Computed values

PET-OMat-S (machine-learned potential) predicts that Ag2HfSe3 (space group C2/m, No. 12) (at 3 GPa) has a volume of 22.6 Å³ per atom.

r²SCAN+D3(BJ) gives CF4 (space group Fdd2, No. 43) a volume of 12.5 Å³ per atom. In the lab, CF4 (C2/c) shows a volume of 13.28 Å³/atom (diffraction).

r2SCAN predicts that MoPt5 (space group P-62m, No. 189) has a volume of 15.3 Å³ per atom.

rVV10 gives ordered Sn1.5Ge1.5Cl8 (space group P1, No. 1) (+3% uniaxial strain along [100]) a volume of 26.3 Å³ per atom.

r²SCAN+D3(BJ) gives TeAsCl (space group P3m1) a volume of 26.7 Å³ per atom.

MS1 predicts that MoN (space group P63/mmc, No. 194) has a volume of 10.0 Å³ per atom. As measured, MoN (P63mc) has a volume of 10.01 Å³/atom (diffraction).

rev-vdW-DF2 gives LuTeF (space group Cmcm, No. 63) a volume of 23.3 Å³ per atom.

PBEsol predicts that ZrGeSi2O8 (space group Pm, No. 6) has a volume of 9.4 Å³ per atom.

r²SCAN+SOC predicts that MoCo4Al5 (space group P4/mmm, No. 123) has a volume of 12.0 Å³ per atom.

r2SCAN gives Lu4AuCu2Ga (space group R-3m, No. 166) a volume of 20.2 Å³ per atom.

PET-OMat-S (machine-learned potential) gives PtZn2Ge (space group P63/mmc, No. 194) (-3% biaxial strain in the (0001) plane) a volume of 15.8 Å³ per atom.

MS0 predicts that Ti2V2C3 (space group R3m, No. 160) has a volume of 10.6 Å³ per atom.

PBEsol gives LaNiRuGe2 (space group P4/nmm) a volume of 17.3 Å³ per atom.

HISS gives TaRuPd4 (space group F-43m, No. 216) a volume of 15.6 Å³ per atom.

SevenNet-0+D3(BJ) (machine-learned potential) predicts that C28H26Pb2 (space group P-1) has a volume of 10.6 Å³ per atom.

PET-OMat-S (machine-learned potential) predicts that Zr2Ti5C3N4 (space group R3m, No. 160) (+1.2% biaxial strain in the (0001) plane) has a volume of 10.8 Å³ per atom.

r2SCAN gives TiCoGe (space group P63mc) a volume of 13.8 Å³ per atom.

MACE-MPA-0 (machine-learned potential) predicts that TiCoIrAl (space group P4222, No. 93) has a volume of 13.6 Å³ per atom.

HSE06 predicts that Ir8Ni (space group I4/mmm, No. 139) has a volume of 13.7 Å³ per atom.

EAM (force field) predicts that Co2Pd6Ni (space group Fmmm, No. 69) (+0.75% biaxial strain in the (001) plane) has a volume of 13.8 Å³ per atom.

rev-vdW-DF2 predicts that AuZnI3 (space group C2/m, No. 12) (remark: doubtful: the cell's symmetry or starting geometry may have kept it from a lower structure) has a volume of 34.9 Å³ per atom.

PET-MAD-S 1.6+D3(BJ) (machine-learned potential) predicts that SbSeI (space group Pnma, No. 62) (+2.25% biaxial strain in the (001) plane) has a volume of 32.6 Å³ per atom. Experiment gives unstrained SbSeI (Pnma) a volume of 31.15 Å³/atom (diffraction).

r2SCAN predicts that ordered Sc0.25Al0.75N (space group P-43m, No. 215) has a volume of 11.4 Å³ per atom.

PBEsol gives VMnIrCo (space group Pmmm, No. 47) a volume of 11.9 Å³ per atom.

PET-OMat-S (machine-learned potential) gives Sc4GaC2Bi (space group P-6m2, No. 187) a volume of 18.3 Å³ per atom.

MACE-MPA-0 (machine-learned potential) predicts that LiMgPtAs (space group F-43m, No. 216) has a volume of 15.7 Å³ per atom.

GFN1-xTB (tight binding) gives Ge3C2 (space group I-4m2, No. 119) (at 2 GPa) a volume of 15.0 Å³ per atom.

PBEsol predicts that Ba2TlPCl2 (space group P-6m2, No. 187) has a volume of 33.3 Å³ per atom.

PBEsol gives Ca2GeS4 (space group P21/m, No. 11) (-1.2% uniaxial strain along [001]) a volume of 22.1 Å³ per atom.

PET-MAD-S 1.6 (machine-learned potential) gives ordered In0.5Ga0.5Te (space group I4/mcm, No. 140) a volume of 30.8 Å³ per atom.

rev-vdW-DF2 predicts that SnF4 (space group I-43m, No. 217) (remark: doubtful: two programs disagree under rev-vdW-DF2) has a volume of 13.9 Å³ per atom. When SnF4 (I4/mmm) is measured, the volume is 13.01 Å³/atom (diffraction).

PET-OMat-S (machine-learned potential) gives Al4BiAs2 (space group P1, No. 1) a volume of 23.5 Å³ per atom.